TiRhAg2 in I4/mmm (at 4.5 GPa) was studied in GGA-PBEsol (remark: without LO-TO splitting), where its maximum zone-center phonon frequency (no LO-TO splitting) equals 245 cm^-1.

Within GGA-PBEsol, TiV<sub>2</sub>CN<sub>2</sub> in P3m1, trigonal (remark: without LO-TO splitting) is found to have a maximum zone-center phonon frequency (no LO-TO splitting) of 702 cm^-1.

Within r2SCAN+D3(BJ), C<sub>5</sub>Bi<sub>4</sub> in R3c, rhombohedral (remark: without LO-TO splitting) is found to have a maximum zone-center phonon frequency (no LO-TO splitting) of 1029 cm^-1.

Within r2SCAN+D3(BJ), gamma-indium monoselenide (at 1.5 GPa) (remark: without LO-TO splitting) is found to have a maximum zone-center phonon frequency (no LO-TO splitting) of 236 cm^-1. In experiments on InSe (γ (3R), R3m) at ambient pressure, the highest zone-centre phonon is 225 cm⁻¹ (single crystal, A1 nonpolar mode, Raman scattering).

NiPt<sub>3</sub> in Pmmm, orthorhombic was studied in MACE-MPA-0 (machine-learned potential) (remark: without LO-TO splitting), where its maximum zone-center phonon frequency (no LO-TO splitting) equals 192 cm^-1.

Ge<sub>3</sub>SbGaTe<sub>6</sub> in R3m, rhombohedral was studied in rVV10 (remark: without LO-TO splitting), where its maximum zone-center phonon frequency (no LO-TO splitting) equals 178 cm^-1.

CsRbTe<sub>2</sub> in Pmc2<sub>1</sub>, orthorhombic (+2% biaxial strain in the (001) plane) was studied in GGA-PBEsol (remark: without LO-TO splitting), where its maximum zone-center phonon frequency (no LO-TO splitting) equals 150 cm^-1.

HgGa<sub>4</sub>P<sub>4</sub>Te in R3m, rhombohedral was studied in GGA-PBEsol (remark: without LO-TO splitting), where its maximum zone-center phonon frequency (no LO-TO splitting) equals 360 cm^-1.

Within HSE06, IrAgCu3 in Cm (remark: without LO-TO splitting) is found to have a maximum zone-center phonon frequency (no LO-TO splitting) of 231 cm^-1.

Within MACE-MPA-0 (machine-learned potential), Fe<sub>7</sub>Al<sub>2</sub> in P-3m1, trigonal (+1.2% biaxial strain in the (0001) plane) (remark: without LO-TO splitting) is found to have a maximum zone-center phonon frequency (no LO-TO splitting) of 329 cm^-1.

Within GGA-PBEsol, Cu<sub>2</sub>CaGeTe<sub>4</sub> in I-42m, tetragonal (-2.4% biaxial strain in the (100) plane, other dimensions held) (remark: without LO-TO splitting) is found to have a maximum zone-center phonon frequency (no LO-TO splitting) of 239 cm^-1.

Li4NI in P4/nmm was studied in PET-MAD-S 1.6+D3(BJ) (machine-learned potential) (remark: without LO-TO splitting), where its maximum zone-center phonon frequency (no LO-TO splitting) equals 727 cm^-1.

Within HSE06+D3(BJ), ReMo<sub>3</sub>Se<sub>8</sub> in P-6m2, hexagonal (remark: without LO-TO splitting) is found to have a maximum zone-center phonon frequency (no LO-TO splitting) of 377 cm^-1.

Within HSE06, Sr3AsIBr2 in P4/mmm (remark: without LO-TO splitting) is found to have a maximum zone-center phonon frequency (no LO-TO splitting) of 155 cm^-1.

Ba4SiGeO8 in Pmn21 (at 8 GPa) was studied in GGA-PBEsol (remark: without LO-TO splitting), where its maximum zone-center phonon frequency (no LO-TO splitting) equals 929 cm^-1.

Tl<sub>2</sub>CdPbBr<sub>6</sub> in R3, rhombohedral was studied in r²SCAN (remark: without LO-TO splitting), where its maximum zone-center phonon frequency (no LO-TO splitting) equals 162 cm^-1.

Within GGA-PBEsol, LiCd<sub>2</sub>GaO<sub>4</sub> in I-42m, tetragonal (on the lattice of LiZn2GaO4) (remark: without LO-TO splitting) is found to have a maximum zone-center phonon frequency (no LO-TO splitting) of 698 cm^-1.

Within GGA-PBEsol, CoRh<sub>2</sub>Ni in I-4m2, tetragonal (remark: without LO-TO splitting) is found to have a maximum zone-center phonon frequency (no LO-TO splitting) of 256 cm^-1.

Within HSE06, Nb<sub>2</sub>WB<sub>6</sub> in R-3m, rhombohedral (on the lattice of Mo2WB6) (remark: without LO-TO splitting) is found to have a maximum zone-center phonon frequency (no LO-TO splitting) of 884 cm^-1.

Within HSE06, Fr<sub>4</sub>Na<sub>4</sub>Te<sub>3</sub>Se in I4mm, tetragonal (+3% uniaxial strain along [110]) (remark: without LO-TO splitting) is found to have a maximum zone-center phonon frequency (no LO-TO splitting) of 178 cm^-1.

S in Cmme was studied in LDA (remark: without LO-TO splitting), where its maximum zone-center phonon frequency (no LO-TO splitting) equals 733 cm^-1. In the lab, S (Fddd) shows a highest zone-centre phonon of 477 cm⁻¹ (the highest of the modes with A_g symmetry, below 20 K, by vibrational spectroscopy).

2H-tantalum disulfide (+1.5% uniaxial strain along [11-20]) was studied in HSE06+D3(BJ) (remark: without LO-TO splitting), where its maximum zone-center phonon frequency (no LO-TO splitting) equals 421 cm^-1. In the lab, unstrained TaS2 (2H, P63/mmc) shows a highest zone-centre phonon of 400 cm⁻¹ (Raman spectroscopy).

Sr<sub>2</sub>CuO<sub>2</sub>F<sub>2</sub> in I4/mmm, tetragonal was studied in r²SCAN (remark: without LO-TO splitting), where its maximum zone-center phonon frequency (no LO-TO splitting) equals 472 cm^-1.

rutile-type zirconia was studied in PET-OMat-S (machine-learned potential) (remark: without LO-TO splitting), where its maximum zone-center phonon frequency (no LO-TO splitting) equals 745 cm^-1. In experiments on ZrO2 (monoclinic, P21/c), the highest zone-centre phonon is 753 cm⁻¹ (powder, Raman spectroscopy).

Sr2ZnSbAs in Cmc21 was studied in GGA-PBEsol (remark: without LO-TO splitting), where its maximum zone-center phonon frequency (no LO-TO splitting) equals 221 cm^-1.

Within GGA-PBEsol, LaBiO3 in R-3 (remark: without LO-TO splitting) is found to have a maximum zone-center phonon frequency (no LO-TO splitting) of 540 cm^-1.

AlB2-type TiB2 in P6/mmm (-2.25% uniaxial strain along [11-20], other dimensions held) was studied in CHGNet 0.3.0 (machine-learned potential) (remark: without LO-TO splitting), where its maximum zone-center phonon frequency (no LO-TO splitting) equals 753 cm^-1.

Within MACE-MPA-0+D3(BJ) (machine-learned potential), calcium pyrophosphate (Ca<sub>2</sub>P<sub>2</sub>O<sub>7</sub>) in C2/m, monoclinic (remark: without LO-TO splitting) is found to have a maximum zone-center phonon frequency (no LO-TO splitting) of 1055 cm^-1.

Within PBEsol+U, LiFeF6 in P312 (remark: without LO-TO splitting) is found to have a maximum zone-center phonon frequency (no LO-TO splitting) of 669 cm^-1.

ScCu<sub>4</sub>Ga in Cmmm, orthorhombic was studied in GGA-PBEsol (remark: without LO-TO splitting), where its maximum zone-center phonon frequency (no LO-TO splitting) equals 323 cm^-1.

Within r²SCAN, PbTi<sub>4</sub>O<sub>9</sub> in C2, monoclinic (remark: without LO-TO splitting) is found to have a maximum zone-center phonon frequency (no LO-TO splitting) of 863 cm^-1.

Within GAM, Y2Se2Te in Immm (remark: without LO-TO splitting) is found to have a maximum zone-center phonon frequency (no LO-TO splitting) of 174 cm^-1.